AM05 predicts that ZrSn3S8 (R-3m) has a theoretical energy gap of 0.59 eV. HSE06@PBE predicts that ordered Ge<sub>0.5</sub>Si<sub>0.5</sub>C (R3m, no. 160) (pressurized to 1 GPa) has a theoretical energy gap of 1.64 eV. rVV10 gives MgPbSe<sub>2</sub> (P-6m2, no. 187) a theoretical energy gap of 0.00 eV. vdW-DF predicts that Mo<sub>3</sub>WS<sub>3</sub>Te<sub>5</sub> (Pm, no. 6) (pressurized to 2 GPa) has an average volume per atom of 24.3 Å^3/atom. optB88-vdW predicts that AlB2-type TiB<sub>2</sub> (P6/mmm, no. 191) has an average volume per atom of 8.6 Å^3/atom. In the lab, it shows a volume of 8.55 Å³/atom (diffraction). SCAN predicts that Hf3Zr2C5 (R-3m) (+2% uniaxial strain along [0001], other dimensions held) has a theoretical energy gap of 0.00 eV. DFT (PBE) predicts that GeSi<sub>2</sub>N<sub>4</sub> (P2<sub>1</sub>/m, no. 11) (+1% (100) biaxial strain, out-of-plane dimension fixed) has an average nearest-neighbor distance of 1.767 Å, a shortest N–neighbor distance in the first coordination shell of 1.747 Å and a longest N bond length in the first coordination shell of 1.874 Å. DFT (PBEsol) predicts that NiRu (P4/mmm) has a mean density of states in a window of roughly ±0.2 eV centred on E<sub>F</sub> of 1.371 states/eV per atom, an arithmetic mean of the Voigt and Reuss shear moduli of 133.5 GPa, a Young's modulus (Voigt–Reuss–Hill average) of 346.8 GPa, a C11 of 438.2 GPa, a C12 of 211.9 GPa and a C13 of 228.9 GPa. DFT (PBE) gives Ga<sub>2</sub>InAlSb<sub>4</sub> (Pm, no. 6) (remark: doubtful: the k-mesh, or the interpolation on it, may be too coarse) a unit cell dimension c of 8.966 Å, a density of 5.042 g/cm^3, an average nearest-neighbor distance of 2.714 Å, a shortest In–neighbor distance in the first coordination shell of 2.834 Å and a longest In bond length in the first coordination shell of 2.853 Å. DFT-LDA predicts that ordered In<sub>0.5</sub>Ga<sub>0.5</sub>Sb (P3m1, no. 156) ([11-20] axis strained uniaxially by -3.6%) has an average volume per atom of 30.2 Å^3/atom. DFT (PBEsol) gives TiZrMg<sub>2</sub>O<sub>6</sub> (Fm-3m, no. 225) an effective mass of electrons of 0.27 m_0. DFT (r2SCAN) gives Al<sub>2</sub>Ga<sub>2</sub>PAs<sub>3</sub> (P-4m2, no. 115) (ε<sub>biax</sub> = -0.5% in the (001) plane) a harmonic mean of the directional hole effective masses of 0.232 m_0, an elastic strain energy of 0.415 meV per atom and an average of the two in-plane principal stresses (tension taken as positive) of -0.625 GPa. DFT (PBEsol) gives ordered PbS<sub>0.5</sub>Se<sub>0.5</sub> (P4/nmm, no. 129) (ε<sub>biax</sub> = +0.75% in the (001) plane) an average volume per atom of 27.5 Å^3/atom. WC gives LuCl<sub>3</sub> (P6<sub>3</sub>/m, no. 176) (remark: doubtful: it includes the strain energy of another functional's geometry) an enthalpy of formation of -2.24 eV/atom. In experiments on LuCl3 (C2/m), the formation enthalpy is -226 kcal/mol, or -2.45 eV/atom (298 K, critical evaluation of experiments). DFT (r2SCAN) gives SnTiBa<sub>2</sub>O<sub>6</sub> (P4/mmm, no. 123) (remark: doubtful) a harmonic mean of the directional hole effective masses of 1.441 m_0. DFT (PBE) predicts that InScY<sub>2</sub>N<sub>4</sub> (Cm, no. 8) has a lattice constant a of 11.15 Å, a b of 3.380 Å, a unit cell dimension c of 5.839 Å, a density of 6.021 g/cm^3, an average nearest-neighbor distance of 2.321 Å and a cell angle beta (conventional cell) of 99.24 °. DFT (PBE) gives In<sub>5</sub>NaS<sub>8</sub> (F-43m, no. 216) (remark: doubtful) a harmonic mean of the directional hole effective masses of 1.155 m_0. DFT (PBE) gives PbSi3C2Ge2 (Pm) (-1% uniaxial strain along [001]) a longest Si bond length in the first coordination shell of 3.215 Å. MACE-MPA-0 (machine-learned potential) predicts that ordered W<sub>0.125</sub>Mo<sub>0.875</sub>N (P2/m, no. 10) ([100] axis strained uniaxially by +1%) has an average volume per atom of 10.0 Å^3/atom. RPBE gives L12 PdFe<sub>3</sub> (Pm-3m, no. 221) (pressure: 3 GPa, input structure: P4/mmm) a magnetization M of 2.10 μ_B/atom. DFT (PBE) predicts that MoWTaTi (Cmm2, no. 35) (ε<sub>biax</sub> = -1.6% in the (010) plane) has a theoretical energy gap of 0.00 eV. DFT (PBEsol) predicts that Na<sub>6</sub>CTe (P-6m2, no. 187) (lattice fixed to that of Na<sub>6</sub>CSe) has an average nearest-neighbor distance of 2.606 Å and a ⟨d⟩ from the Te site to its 11 NNs of 3.186 Å. DFT (PBE) predicts that Sn<sub>4</sub>PbSe<sub>5</sub> (I4/mmm, no. 139) (ε<sub>biax</sub> = +2.4% in the (001) plane) has an average volume per atom of 29.9 Å^3/atom. GW (G₀W₀@PBE) gives AlSb (ε<sub>biax</sub> = -0.8% in the (001) plane) a theoretical E<sub>g</sub> (direct) of 2.397 eV. In experiments on unstrained AlSb (F-43m), the smallest direct gap is 2.3 eV. DFT (r2SCAN) predicts that Ni<sub>2</sub>Co<sub>3</sub>Si<sub>10</sub> (Immm, no. 71) (ε<sub>biax</sub> = +1% in the (001) plane) has an average volume per atom of 12.8 Å^3/atom. DFT (PBEsol) gives Ce<sub>2</sub>AsN<sub>2</sub> (I4/mmm, no. 139) (pressurized to 2 GPa) (remark: doubtful) a mean density of states in a window of roughly ±0.2 eV centred on E<sub>F</sub> of 0.654 states/eV per atom. DFT (r2SCAN) predicts that In2Ga2AlSb5 (C2) has an average volume per atom of 31.5 Å^3/atom. rev-vdW-DF2 predicts that AlB<sub>5</sub>N<sub>6</sub> (Amm2, no. 38) (pressurized to 3 GPa) (remark: doubtful) has a harmonic mean of the directional hole effective masses of 1.138 m_0. PET-OMat-S (machine-learned potential) predicts that In<sub>2</sub>CuNi<sub>3</sub> (P-6m2, no. 187) has a wavenumber of the lowest-lying optical phonon at the Brillouin zone centre (negative if imaginary) of -67.42 cm⁻¹. DFT (PBE) gives Si (C2/m, no. 12) an average volume per atom of 21.3 Å^3/atom. As measured, Si (Fd-3m) has a volume of 20.02 Å³/atom (298 K, diffraction). DFT (PBE) gives Ni4Si3Ge (Pm) (-2.25% biaxial strain in the (010) plane) a longest Si bond length in the first coordination shell of 2.756 Å and an out-of-plane strain ε<sub>⊥</sub> for the (010) orientation of 3.010 %. DFT (PBE) predicts that Mn<sub>2</sub>PCl (R-3m, no. 166) (pressurized to 4.5 GPa) has a largest local magnetic moment (spin contribution) of 3.523 Bohr magnetons.